formula & space group & system & method & result & experimental value \\
\hline
ScInGa₂O₆ & P3m1 & neutral O vacancy (next to 1 Ga and 3 In), relative to the pure elements, supercell of 30 atoms & MACE-MPA-0 (machine-learned potential) & formation energy 4.4 eV & - \\
alpha-germanium monosulfide & - & - & LDA & calculated smallest direct gap 1.108 eV & smallest direct gap = 1.6 eV (single crystal, room-temperature absorption) \\
InSbSeTe₂ & R3m & 2D slab, 1L & PBE+D3(BJ) & cleavage energy 0.5 J/m² & - \\
WSSe & P3̄m1 & neutral W vacancy, relative to the pure elements, supercell of 24 atoms & PET-OMat-S+D3(BJ) (machine-learned potential) & formation energy 5.0 eV & - \\